| Crystal | Symmetry | System | Theory | Remark | Result | measured |
|---|---|---|---|---|---|---|
| AuNaH2 | #166 | - | PBEsol | - | electron effective mass 0.23 mₑ | - |
| SnSc2Te4 | #65 | - | r2SCAN+SOC | - | ΔEf -0.97 eV per atom | - |
| Ni2IrPtSi2 | #156 | - | PBEsol | - | elastic constant C33 163.8 GPa; elastic constant C44 55.57 GPa; directionally averaged bare plasma frequency 4.475 eV; in-plane Drude plasma frequency 4.708 eV; Drude ħω_p (c-axis component) 3.968 eV; ρ0λ averaged over transport directions 14.02 10⁻¹⁶ Ω m² | - |
| C49-TiSi2 | - | +4.5% [001] uniaxial strain, lateral dimensions fixed | PET-OMat-S (machine-learned potential) | without LO-TO splitting | highest-frequency Γ mode without LO–TO splitting 404 1/cm | - |
| MnLaGe | #129 | - | HSE06 | - | calculated bandgap energy 0.00 eV | - |
| AgAuIn2 | #225 | - | HSE06 | doubtful | avg. Fermi velocity vF 13.65 10⁵ m/s | - |
| VNbO5 | #40 | ε_biax = +1.2% in the (001) plane | r2SCAN | - | maximum distance from V to its first-shell neighbors 1.705 Å; out-of-plane strain ε⊥ for the (001) orientation -2.198 % | - |
| Lu2SrSe4 | #227 | - | r2SCAN | - | wavenumber of the lowest-lying optical phonon at the Brillouin zone centre (negative if imaginary) 44.45 1/cm; ⟨ε∞⟩ 5.113; static refractive index n(0) averaged over directions 2.261; optical birefringence (extraordinary minus ordinary) 0.000 | - |
| gamma-Si3N4 | Fd-3m | +1.8% shear strain between [001] and [110] | GFN1-xTB (tight binding) | - | E_strain 1.877 meV per atom; shear stress τ 3.703 GPa | - |
| Sr2CuZn | Amm2 | - | HISS+SOC | - | calculated bandgap energy 0.00 eV | - |
| SbTe2 | #12 | - | r2SCAN+D3(BJ) | - | wavenumber of the lowest-lying optical phonon at the Brillouin zone centre (negative if imaginary) 16.66 1/cm | - |
| Sn2ScLiO6 | #146 | - | PBEsol | without LO-TO splitting | highest-frequency Γ mode without LO–TO splitting 671 1/cm | - |
| Bi3Sn2Hg2As | #5 | - | optB86b-vdW | doubtful: it includes the strain energy of another functional's geometry | mixing enthalpy with respect to I-42d HgSnAs2 and I-42d HgSnBi2 -14.62 meV per atom | - |
| Al5AgMoNb | #25 | - | MACE-MPA-0 (machine-learned potential) | - | bulk modulus 156 GPa | - |
| AlCu2Ti | #225 | - | optB88-vdW | - | cell volume per atom 13.8 Å3/atom | volume 13.66 Å³/atom (diffraction) |
| BaO2 | #71 | - | optB88-vdW | - | calculated bandgap energy 1.85 eV | - |